Ir3PdGeSi3 (Pm) / PBEsol / density 11.97 g cm⁻³ / avg. NN distance rNN 2.412 Å / unit-cell edge length a 5.503 Å / lattice constant b 3.419 Å / c 6.191 Å / conventional-cell β 90.21 degrees
Se5Te (C2), -1.5% biaxial strain in the (010) plane / PBE+D3(BJ) / unit-cell edge length a 12.49 Å / lattice constant b 4.147 Å / c 7.035 Å / density 5.727 g cm⁻³ / avg. NN distance rNN 2.488 Å / shortest Te–neighbor distance in the first coordination shell 2.654 Å
VCoSi (F4̄3m), -3% (001) biaxial strain / WC / theoretical band gap Eg 0.37 eV
MgHg5O6 (Cm) / PBE / atomic volume 17.4 Å³ per atom
CuAu-ordered GaP₀.₅As₀.₅ (P4̄m2), +0.5% uniaxial strain parallel to [001] / PET-OMat-S+D3(BJ) (machine-learned potential) / atomic volume 21.5 Å³ per atom
BiSbSe3 (R3m) / PBE+D3(BJ) (remark: without LO-TO splitting) / highest-frequency Γ mode without LO–TO splitting 194 1/cm
Mg₂ZnO₃ (P6̄m2), +0.5% (0001) biaxial strain / PBE / direction-averaged hole mass mh (harmonic mean) 1.775 mₑ / strain energy per atom 0.332 meV/atom / average in-plane stress (σxx + σyy)/2 (tensile > 0) 1.081 GPa
lanthanum copper oxyselenide (LaCuOSe) (P4/nmm), -2% uniaxial strain parallel to [100] / PBEsol / c 8.737 Å / density 7.135 g cm⁻³ / avg. NN distance rNN 2.404 Å / shortest Cu–neighbor distance in the first coordination shell 2.471 Å / longest Cu bond length in the first coordination shell 2.488 Å / ⟨ε⊥⟩ 0.652 % [measured: unstrained LaCuOSe (P4/nmm): a = 4.066, c = 8.812 Å]